Computed values

Mg2PN3 in Cmc21, No. 36, (010) surface | r2SCAN | E_surf 1.64 J/m²
Sn4La10O3 in I4/mmm, No. 139, wavelength: 555, thickness: 200 | PBEsol | color coordinate b* -1 | C* (CIE L*C*h) 6 | planar-surface α_s 45 % | luminous transmittance in daylight (200 nm film) 0.00 % | width of the hyperbolic energy window 0.00 eV | reflectivity difference ΔR between polarisations at λ = 555 nm 2 points
Ti3CrAl2 in P-3m1 | r2SCAN | heat of formation -0.28 eV atom⁻¹
V3Fe2AgO12 in P-1, No. 2 | r2SCAN+U | largest site-resolved magnetic moment 3.94 μ_B | magnetisation μ_0M 0.00 T | energy by which FM order is favored over the best competing order -10 meV per magnetic atom
chalcopyrite AlCuS2 | Boltzmann equation in r2SCAN | r2SCAN BTE coherent share of κ_lat at 300 K 1.81 % | lattice thermal conductivity anisotropy ratio κ_max/κ_min at 300 K (BTE, r2SCAN) 1.03 | smallest eigenvalue of the κ_L tensor at 300 K (r2SCAN-BTE) 6.90 W/m·K | average frequency-normalised phonon broadening at 300 K at the r2SCAN level 2.4 % | orientation-averaged phonon thermal conductivity at 300 K from r²SCAN Boltzmann transport calculations 7.05 W/m·K
ZnN6 in C2, No. 5 | r2SCAN+rVV10 | cell volume per atom 13.5 Å^3/atom
ordered Sc2Se0.5S2.5 in Cm, No. 8, temperature: 600, bands: hse06, carriers: electrons, doping: 19 | AMSET without the carriers' screening of phonons (r2SCAN's bands fitted to HSE06's, with spin-orbit coupling) | AMSET thermopower at n = 10¹⁹ cm⁻³ and T = 600 K -372 μV K⁻¹ | n-type PF_max at 600 K calculated with AMSET 10.7 μW/(cm K²) | n-type PF_max at 600 K (AMSET, best axis) 12.9 μW/(cm K²) | n-type power factor anisotropy at 600 K (AMSET, best-axis peak over worst-axis value at the same doping) 1.4 | maximum figure of merit zT under electron doping at 600 K using an assumed lattice thermal conductivity 0.44
tetragonal Heusler SnFeRh2 | G0W0 from PBEsol | PBEsol+G0W0 quasiparticle lifetime of electrons 2 eV above the Fermi level 3.3 fs | electron inelastic mean free path at 2 eV (G0W0 on top of PBEsol) 3.0 nm | electron inelastic mean free path at 5 eV (G0W0 on top of PBEsol) 1.4 nm | PBEsol+G0W0 quasiparticle lifetime of holes 2 eV below the Fermi level 4.4 fs | inelastic mean free path λ_h for holes at 2 eV from one-shot GW with a PBEsol starting point 1.0 nm | IMFP of majority-spin electrons relative to minority-spin electrons at 2 eV (single-shot GW, PBEsol orbitals) 5.5
SnSr4N4 in P21/c, No. 14, (001) surface | r2SCAN | E_surf 0.79 J/m²
InGa2AlO6 in Pna21 | r2SCAN | theoretical bandgap 3.14 eV
Ti2ZnN in Cmcm | r2SCAN | ξ_clean (r²SCAN) 336 nm | λ_L (clean limit) 77 nm | λ⟨ω²⟩ (r2SCAN) 540 meV² | Allen-Dynes logarithmic average frequency ω_ln calculated with the r2SCAN functional 24.1 meV
SnKAs in P63mc, No. 186 | r2SCAN+rVV10 | phononic thermal conductivity κ_ph parallel to the crystallographic a axis at 300 K from the BTE at the r2SCAN level 4.03 W/m·K | lattice thermal conductivity along the b axis at 300 K (BTE, r2SCAN) 4.03 W/m·K | κ_L along c at 300 K (r2SCAN-BTE) 2.19 W/m·K | Λ_50 at 300 K (phonon BTE, r2SCAN) 28.1 nm | κ_L (avg., isotopically pure, 300 K, r2SCAN-BTE) 3.47 W/m·K | 4ph scattering rate Γ_4ph normalised by the total rate for heat-carrying modes at 300 K (BTE with r2SCAN force constants) 12.0 %
C15 ScIr2 in Fd-3m | r2SCAN | mass per unit volume 14.32 g/cc | energy above the convex hull of competing phases 37 meV/atom | cohesive energy E_c 6.90 eV atom⁻¹ | density of states at the Fermi energy 0.61 per eV per atom
GaZr4C2 in Cmcm, No. 63 | r2SCAN | magnetic moment per atom 0.00 μ_B/atom
ordered AlAs0.25P0.75 in P-43m, No. 215, (100) surface | r2SCAN | E_surf 1.45 J/m²
Al2GaN3 in Cmc21, No. 36 | G0W0 from r2SCAN (with r2SCAN's spin-orbit coupling added) | theoretical direct QP gap (G₀W₀+SOC) 5.37 eV | theoretical minimum direct gap minus fundamental gap from G0W0 with spin-orbit coupling 0.00 eV
Sc3Au in Cmcm | PBEsol | heat of formation -0.43 eV atom⁻¹
Cd2GeS4 in I-4, No. 82 | HSE06 | theoretical bandgap 2.83 eV
GaLa3Te6 in Cmc21, No. 36 | HSE06 | theoretical bandgap 1.53 eV
MgNd3O in Pm-3m, No. 221 | r2SCAN+rVV10 | cell volume per atom 25.0 Å^3/atom
AsSeS in C2/m, No. 12 | r2SCAN+rVV10 | mass per unit volume 4.54 g/cc | energy above the convex hull of competing phases 110 meV/atom | cohesive energy E_c 2.98 eV atom⁻¹
Cs2K2Cd3O5 in P-1, temperature: 300, mass of: Cs, mass: 39.1 | Boltzmann equation in r2SCAN, with Cs's mass set to 39.1 | relative coherence contribution to the lattice thermal conductivity at 300 K (BTE, r2SCAN, one element's mass changed) 31.30 % | four-phonon contribution to the total scattering rate of heat-carrying phonons at 300 K with one element's mass modified (BTE, r2SCAN) 11.4 % | phonon mean free path at 50% cumulative lattice thermal conductivity at 300 K (BTE, r2SCAN, one element's mass changed) 14.8 nm | a-axis lattice thermal conductivity κ_lat at 300 K with mass substitution on one element (r2SCAN, phonon BTE) 1.09 W/m·K | r2SCAN lattice thermal conductivity κ_lat in the b direction at 300 K from the Boltzmann transport equation with one element's mass altered 1.02 W/m·K | c-axis lattice thermal conductivity at 300 K from the Boltzmann transport equation in r2SCAN with the atomic mass of one element altered 1.27 W/m·K
CoReWB2 in Imm2, No. 44, spin-orbit: if heavy | Ziman's formula (on r2SCAN's electron-phonon coupling, with PBEsol's spin-orbit correction) | temperature coefficient of the phonon-limited resistivity at 300 K (r2SCAN, with any spin-orbit correction) 0.402 % per K
GaBiS3 in P21/m, No. 11 | HSE06 | theoretical bandgap 2.13 eV
InNi6Ta in P63/mmc, No. 194 | r2SCAN | shear modulus μ 94 GPa | modulus of elasticity in tension 246 GPa
BaMgF4 in Cmc21 | r2SCAN | cell volume per atom 14.5 Å^3/atom [experiment: volume = 14.44 Å³/atom (100 K, diffraction)]
Y4Se3 in Cmmm, No. 65 | r2SCAN | ħω_p (r²SCAN) 2.98 eV | 300 K resistivity of 8-nm-wide square nanowires calculated with the r²SCAN functional 83.3 μΩ cm | phonon-limited resistivity at 77 K from the Ziman formula (r2SCAN) 13.09 μΩ cm | Drude mean free time of electrons at 300 K from the r2SCAN functional 8.0 fs | phonon-limited (1/ρ)(dρ/dT) at T = 300 K from r2SCAN 0.350 % per K | resistivity anisotropy ρ_max/ρ_min (r2SCAN) 1.19
YWO4 in Cmmm | r2SCAN+U | shear modulus μ 82 GPa | modulus of elasticity in tension 216 GPa
antiperovskite SnCa3O | HSE06 | theoretical min. direct gap 0.38 eV | theoretical energy gap including spin-orbit interaction 0.24 eV | mass per unit volume 3.76 g/cc | energy above the convex hull of competing phases -49 meV/atom
zircon-type VScO4, temperature: 300 | HSE06 | lattice thermal conductivity along the c axis at 300 K (BTE, HSE06) 3.49 W/m·K
RhFe8 in I4/mmm, No. 139 | r2SCAN | magnetic moment per atom 2.53 μ_B/atom
Ti3Ru4Si in P4/mmm | r2SCAN | mass per unit volume 8.64 g/cc | energy above the convex hull of competing phases 23 meV/atom | cohesive energy E_c 6.36 eV atom⁻¹ | density of states at the Fermi energy 0.10 per eV per atom